{"formula": "BaAu2BAs", "sg": "I4mm, no. 107", "xc": "DFT (PBEsol)", "direction-averaged Drude plasma frequency [eV]": 2.635, "ħω_p,ab [eV]": 3.132, "Drude plasma energy ħω_p along the c axis [eV]": 1.100, "direction-averaged ρλ [10⁻¹⁶ Ω m²]": 36.33, "in-plane ρλ product [10⁻¹⁶ Ω m²]": 27.23, "c-axis resistivity–mean free path product [10⁻¹⁶ Ω m²]": 109.6}
{"formula": "LaNbO4", "sg": "I4_1/amd, no. 141", "xc": "DFT (PBEsol)", "mean atomic volume [Å3/atom]": 16.2, "observed": "LaNbO4 (C2/c): volume = 13.95 Å³/atom (diffraction)"}
{"formula": "Cd3Hg2Zn2Te7", "sg": "R3m, no. 160", "xc": "DFT (PBEsol)", "compression modulus [GPa]": 43}
{"formula": "Ba5Sb4O15", "sg": "P-3m1", "xc": "PET-MAD-S 1.6+D3(BJ) (machine-learned potential)", "mean atomic volume [Å3/atom]": 14.3}
{"formula": "Ca2AgIn", "sg": "P4/mmm, no. 123", "xc": "rev-vdW-DF2", "mean atomic volume [Å3/atom]": 26.7}
{"formula": "LiLuC", "sg": "F-43m, no. 216", "xc": "TASK", "CBM effective mass [m0]": 0.76}
{"formula": "BiBr3", "sg": "C2/m, no. 12", "case": "+1% biaxial strain parallel to (001)", "xc": "HSE06 hybrid DFT", "calculated E_g [eV]": 3.47}
{"formula": "Mg3Cd", "sg": "Pm-3m", "xc": "DFT (PBEsol)", "ΔE_f [eV per atom]": -0.07, "observed": "Mg3Cd (P63/mmc): formation enthalpy = -22.6 kJ/mol (298 K)"}
{"formula": "infinite-layer SrCuO2", "case": "+0.8% biaxial strain parallel to (001)", "xc": "HSE06 hybrid DFT", "DOS within ~0.2 eV of E_F [states/eV per atom]": 0.143, "energy relative to the unstrained structure [meV/atom]": 1.872, "mean in-plane stress (negative in compression) [GPa]": 2.801}
{"formula": "RbZnCdBO3Cl2", "sg": "R3, no. 146", "xc": "DFT-LDA", "mean atomic volume [Å3/atom]": 21.8}
{"formula": "Mg2Zr3Cu", "sg": "P4/mmm", "xc": "MACE-MPA-0 (machine-learned potential)", "ΔE_f [eV per atom]": 0.02}
{"formula": "BeZn3Te4", "sg": "R3m", "case": "+2.25% shear strain between [1-100] and [0001]", "xc": "HSE06 hybrid DFT", "calculated direct gap E_g,dir [eV]": 2.567}
{"formula": "LaYInZn", "sg": "F-43m, no. 216", "xc": "HSE06 hybrid DFT", "C44 [GPa]": 47.72, "Poisson's ratio (Hill)": 0.253, "polycrystalline P-wave velocity [km s⁻¹]": 3.984, "v_t (polycrystal) [km s⁻¹]": 2.290, "Debye temperature from elastic wave velocities [K]": 251.8}
{"formula": "Pd5PtAg2", "sg": "Immm, no. 71", "xc": "r2SCAN meta-GGA", "mass density [g/cm^3]": 12.69, "average nearest-neighbour interatomic distance [Å]": 2.771, "lattice parameter a [Å]": 5.541, "lattice constant b [Å]": 5.582, "unit-cell parameter c [Å]": 7.978, "mean nearest-neighbour (NN) distance of palladium for a coordination number of 12 [Å]": 2.794}
{"formula": "KAgF6", "sg": "R-3m, no. 166", "xc": "PET-MAD-S 1.6+D3(BJ) (machine-learned potential)", "lowest optical phonon frequency at Γ (imaginary shown as negative) [cm-1]": -94.62}
{"formula": "ordered Ga0.4Al0.6Sb", "sg": "Imm2, no. 44", "xc": "r2SCAN meta-GGA", "Hill shear modulus [GPa]": 33.23, "Young's modulus E in the Hill approximation [GPa]": 82.98, "Poisson's ratio (Hill)": 0.248, "empirically estimated Vickers hardness [GPa]": 5.018, "polycrystalline P-wave velocity [km s⁻¹]": 4.596}
{"formula": "Na2Pb2Se3", "sg": "C2/m, no. 12", "xc": "DFT (PBEsol)", "ε_s": 32.3}
{"formula": "FeIr7", "sg": "Fm-3m, no. 225", "xc": "MS0", "remark": "not the ground state", "DOS within ~0.2 eV of E_F [states/eV per atom]": 0.767, "spin polarization near the Fermi level [%]": 14.08, "maximum spin magnetic moment on a single atom [Bohr magnetons]": 3.367}
{"formula": "YTi2AlC", "sg": "P4/mmm, no. 123", "xc": "r2SCAN meta-GGA", "remark": "doubtful: the cell and its end members may not have kept one structure", "formation energy referenced to the Pm-3m phases of Y3AlC and Ti3AlC [meV/atom]": 156.3}
{"formula": "RbIrS2", "sg": "P-3m1, no. 164", "xc": "PET-MAD-S 1.6 (machine-learned potential)", "C44 [GPa]": 31.05, "Poisson's ratio (Hill)": 0.276, "polycrystalline P-wave velocity [km s⁻¹]": 4.247, "v_t (polycrystal) [km s⁻¹]": 2.364, "Debye temperature from elastic wave velocities [K]": 282.3}
{"formula": "InAl2P3", "sg": "I-4m2, no. 119", "xc": "DD-r2SCANH", "calculated direct gap E_g,dir [eV]": 2.690}
{"formula": "A15 V3Ir", "sg": "Pm-3n", "case": "-3% uniaxial strain along [001]", "xc": "SevenNet-0 (machine-learned potential)", "mean atomic volume [Å3/atom]": 13.7, "observed": "unstrained V3Ir (Pm-3n): volume = 13.70 Å³/atom (diffraction)"}
{"formula": "GeZr2S3Se3", "sg": "P3m1, no. 156", "case": "+0.75% biaxial strain parallel to (10-10)", "xc": "HISS", "calculated direct gap E_g,dir [eV]": 1.667}
{"formula": "1T-HfS2", "sg": "P-3m1, no. 164", "xc": "N12-SX", "calculated direct gap E_g,dir [eV]": 2.849}
{"formula": "HfCoCuAl", "sg": "Pmm2", "xc": "SOGGA", "mean atomic volume [Å3/atom]": 14.0}
{"formula": "Ga3BP3Sb", "sg": "Amm2", "xc": "PET-OMat-S (machine-learned potential)", "ΔE_f [eV per atom]": -0.20}
{"formula": "W4AlGa", "sg": "Cmmm", "xc": "r2SCAN meta-GGA", "mean atomic volume [Å3/atom]": 15.5}
{"formula": "Ti2Ir3RhSn2", "sg": "C222", "xc": "r2SCAN meta-GGA", "DOS within ~0.4 eV of E_F [states/eV per atom]": 0.399, "highest Γ-point phonon frequency of the simulation cell [cm-1]": 306.4, "formation energy referenced to the I4/mmm phases of TiRh2Sn and TiIr2Sn [meV/atom]": -5.061}
{"formula": "CuO", "sg": "P4_2/mmc, no. 131", "case": "lattice fixed to that of AgO", "xc": "DFT (PBEsol)", "remark": "without LO-TO splitting", "ω_max(Γ) [cm-1]": 338, "observed": "unstrained CuO (monoclinic tenorite, C2/c): highest zone-centre phonon = 633.5 cm⁻¹ (powder, in situ Raman)"}
{"formula": "MgFeF6", "sg": "R-3, no. 148", "xc": "CHGNet 0.3.0 (machine-learned potential)", "remark": "without LO-TO splitting", "ω_max(Γ) [cm-1]": 625}
{"formula": "NaBaAlH6", "sg": "F-43m, no. 216", "xc": "HSE06 hybrid DFT", "CBM effective mass [m0]": 0.41}
{"formula": "CsCdYF6", "sg": "P312", "xc": "PET-MAD-S 1.6 (machine-learned potential)", "compression modulus [GPa]": 27}